DFT results

r²SCAN predicts that TiTa2C3 (space group P63/mmc, hexagonal) has a mean atomic volume of 11.0 Å³/atom.
HSE06 gives HgInAlTe4 (space group I-4, tetragonal) a mean atomic volume of 34.3 Å³/atom.
r2SCAN+rVV10 predicts that Na5TaO5 (space group C2/c) has a mean atomic volume of 13.7 Å³/atom.
r²SCAN predicts that Np12Ir7 (space group R-3, rhombohedral) has a mean atomic volume of 24.0 Å³/atom.
r²SCAN predicts that MgRhH (space group P4/mmm, tetragonal) has a mean atomic volume of 11.0 Å³/atom.
r²SCAN predicts that CoRh2Pt2 (space group P4/mmm, tetragonal) has a mean atomic volume of 13.9 Å³/atom.
r2SCAN+rVV10 gives Mg2CrRuO6 (space group P-31c, trigonal) a mean atomic volume of 10.1 Å³/atom.
r2SCAN+rVV10 gives CsTl2VO4 (space group Imm2, orthorhombic) a mean atomic volume of 21.0 Å³/atom.
r²SCAN predicts that Na3Nb4O8 (space group P-6m2) has a mean atomic volume of 11.7 Å³/atom.
r2SCAN+U gives KMnF2 (space group Pmmm, orthorhombic) a mean atomic volume of 17.0 Å³/atom.
Experimentally, Li2RhAl (F-43m) has a volume of 13.57 Å³/atom (diffraction). r²SCAN gives Li2RhAl (space group F-43m, cubic) a mean atomic volume of 13.2 Å³/atom.
r2SCAN+rVV10 predicts that Nb3S4 (space group P63/m, hexagonal) has a mean atomic volume of 19.3 Å³/atom.